Computed values

formula; symmetry; system; method; remark; magnetic moment [μB per atom]; experiment
HfVS4; -; atomically thin sheet; GGA-PBE; -; 0.17; -
PdCrO2; C2/m; -1.5% uniaxial strain along [010]; GGA-PBE; -; 0.00; -
orthorhombic Zr2VRu3Si3; Amm2; +5.4% [100]/[010] shear strain; GGA-PBE; -; 0.15; -
Li4Ag2V3F18; C2/m; -; r2SCAN meta-GGA; -; 0.11; -
NiO8Cl2; -; sheet, +1% biaxial strain in its plane; PBEsol+U; -; 0.18; -
cubic manganese disulphide; Fd-3m; +1.5% [111] uniaxial strain; GGA-PBE; -; 0.96; -
rutile chromium(IV) oxide; -; relaxed from the Pnnm structure; GGA-PBEsol; -; 0.67; saturation moment per atom 0.67 μB (rutile, magnetization)
antiperovskite tetracobalt nitride; -; +0.8% [111] uniaxial strain; DFT-LDA; -; 1.20; -
orthorhombic Li2CoFeF7; Imma; -; r2SCAN meta-GGA; -; 0.18; -
rhombohedral Li2MgCr3O8; R-3m; -; PBE+U; -; 0.43; -
Ag2NiV2F14; C2/m; -; PBE+U; -; 0.21; -
ScBi2FeO6; R3; +2.25% biaxial strain in the (0001) plane, other dimensions held; HSE06 hybrid DFT; not the ground state; 0.50; -
LaGdV2O6; P4/mmm; at 4 GPa; PBE+U; "not the ground state; doubtful"; 0.94; -
rhombohedral iron palladium; R-3m; ferromagnetic (11-20) planes stacked antiferromagnetically; r2SCAN meta-GGA; -; 0.00; FePd (alloy, Fm-3m): saturation moment per atom 1.685 μB (magnetic induction)
monoclinic Co5Pd3; C2/m; -4.5% [010] uniaxial strain; GGA-PBEsol; -; 1.22; -
CoO; P42/mmc; -; GGA-PBE; -; 0.25; -
CdCoO2; R3m; -; GGA-PBE; not the ground state; 0.76; -
tetragonal BaCrSb2; I4/mmm; at a pressure of 2 GPa; LAK; -; 0.00; -
cubic FeCo2Si; Fm-3m; (001)-plane biaxial strain: +0.5%; GGA-PBEsol; -; 1.32; unstrained FeCo2Si (full Heusler, Fm-3m): saturation moment per atom 1.48 μB
EuSrSe2; P4/mmm; -; r2SCAN meta-GGA; -; 1.75; -
orthorhombic RuFeCTe; Pmn21; -; GGA-PBEsol; -; 0.00; -
monoclinic Mn5O8; C2/m; -; RPBE; -; 0.08; -
orthorhombic HfTaCo6Al4; Pmm2; -; rev-vdW-DF2; -; 0.22; -
orthorhombic SbFeO2S; Pmm2; -; rev-vdW-DF2; -; 0.63; -
MnPdPtNi; Pmmm; at 16 GPa; GGA-PBE; -; 1.16; -
WReS4; P-6m2; -; rev-vdW-DF2; -; 0.08; -
MnFe2Pt2Co7; Pmm2; -; GGA-PBEsol; -; 1.75; -
cubic VFe; Pm-3m; -1.5% biaxial (001) strain at constant perpendicular cell length; revPBE; -; 0.40; unstrained VFe (CuZn type, Pm-3m): saturation moment per atom 0.49 μB (0 K, ordered state)
tetragonal HoIr2Sn2; I4/mmm; fixed HoFe2Sn2 cell; GGA-PBEsol; -; 0.71; -
hexagonal VSeS; P-6m2; -; PBE+D3(BJ); -; 0.27; -
orthorhombic CoFe2; Fmmm; (001)-plane biaxial strain: -1%; GGA-PBE; -; 2.29; -
rhombohedral Cu3NiO3; R-3c; -; PBE+U; -; 0.22; -